DFT results

## NbSbBr [P3m1, #156], +0.5% isotropic strain within the (0001) plane
vdW-DF-cx results
volume per atom: 24.0 Å³ per atom

## GePb5 [I-4m2, #119], at p = 1 GPa
DFT (LDA) results
volume per atom: 33.7 Å³ per atom

## YCd [Pm-3m]
optB88-vdW results
volume per atom: 26.3 Å³ per atom
observed: volume = 25.72 Å³/atom (diffraction)

## GeSc4Te7 [P-3m1]
r2SCAN+rVV10 results
volume per atom: 29.5 Å³ per atom